At the HSE06 with spin-orbit coupling level, CsAuI4O12 [P1] shows an energy gap Eg from the HSE06 hybrid functional with spin–orbit interaction of 3.56 eV, a VB-edge spin splitting Δv from HSE06 of 28 meV, a conduction-band-edge spin splitting calculated with HSE06 of 33 meV, an αR (CBM, HSE06) of 0.13 eV Å, a proportion of conduction band edge spin polarization along one axis, HSE06 hybrid functional of 68 % and an overall weight of one spin axis in the CB-edge spin texture with the HSE06 hybrid functional of 68 %. Experiment gives CsAuI4O12 (C2) a band gap of 2.6 eV.

According to HSE06 with spin-orbit coupling, PbTeO3 [P4_1] has an energy gap Eg from the HSE06 hybrid functional with spin–orbit interaction of 3.62 eV, a VB-edge spin splitting Δv from HSE06 of 35 meV, a VBM Rashba splitting coefficient calculated with HSE06 of 0.21 eV Å, a proportion of spin along one axis at the top of the valence band (HSE06 functional) of 94 %, an overall uniaxial spin fraction at the valence band maximum in HSE06 of 47 % and a conduction-band-edge spin splitting calculated with HSE06 of 64 meV.

At the HSE06 with spin-orbit coupling level, NaPt2Se3 [P63mc] shows an energy gap Eg from the HSE06 hybrid functional with spin–orbit interaction of 1.57 eV, a VB-edge spin splitting Δv from HSE06 of 92 meV, a VBM Rashba splitting coefficient calculated with HSE06 of 0.50 eV Å, a proportion of spin along one axis at the top of the valence band (HSE06 functional) of 100 %, an overall uniaxial spin fraction at the valence band maximum in HSE06 of 50 % and a conduction-band-edge spin splitting calculated with HSE06 of 0.000 meV.

At the HSE06 with spin-orbit coupling level, PaLuO4 [P4/mmm] shows an energy gap Eg from the HSE06 hybrid functional with spin–orbit interaction of 3.90 eV, a VB-edge spin splitting Δv from HSE06 of 0.000 meV, a VBM Rashba splitting coefficient calculated with HSE06 of 0.00 eV Å, a conduction-band-edge spin splitting calculated with HSE06 of 0.000 meV, an αR (CBM, HSE06) of 0.00 eV Å and a valley splitting at the valence band maximum (HSE06) of 0.000 meV.

At the HSE06 with spin-orbit coupling level, CdBi2GeO6 [Cc] shows an energy gap Eg from the HSE06 hybrid functional with spin–orbit interaction of 3.73 eV, a VB-edge spin splitting Δv from HSE06 of 48 meV, a VBM Rashba splitting coefficient calculated with HSE06 of 0.21 eV Å, a proportion of spin along one axis at the top of the valence band (HSE06 functional) of 97 %, an overall uniaxial spin fraction at the valence band maximum in HSE06 of 97 % and a conduction-band-edge spin splitting calculated with HSE06 of 146 meV.

According to HSE06 with spin-orbit coupling, Ga2Te11(NH2)2 [P1] has an energy gap Eg from the HSE06 hybrid functional with spin–orbit interaction of 0.97 eV, a VB-edge spin splitting Δv from HSE06 of 162 meV, a conduction-band-edge spin splitting calculated with HSE06 of 68 meV, an αR (CBM, HSE06) of 0.63 eV Å, a proportion of conduction band edge spin polarization along one axis, HSE06 hybrid functional of 69 % and an overall weight of one spin axis in the CB-edge spin texture with the HSE06 hybrid functional of 60 %.

According to HSE06 with spin-orbit coupling, LuI2Br [C2/m] has an energy gap Eg from the HSE06 hybrid functional with spin–orbit interaction of 3.71 eV, a VB-edge spin splitting Δv from HSE06 of 0.000 meV, a VBM Rashba splitting coefficient calculated with HSE06 of 0.00 eV Å, a conduction-band-edge spin splitting calculated with HSE06 of 0.000 meV, an αR (CBM, HSE06) of 0.00 eV Å and a valley splitting at the valence band maximum (HSE06) of 0.000 meV.

At the HSE06 with spin-orbit coupling level, WTa2Bi2K2O12 [Pc] shows an energy gap Eg from the HSE06 hybrid functional with spin–orbit interaction of 2.45 eV, a VB-edge spin splitting Δv from HSE06 of 0.000 meV, a HSE06 k-linear spin-splitting coefficient at the VBM of 0.00 eV Å, a relative weight of the Rashba component in the HSE06 valence-band-edge spin texture of 0.0 %, a conduction-band-edge spin splitting calculated with HSE06 of 221 meV and an αR (CBM, HSE06) of 0.89 eV Å.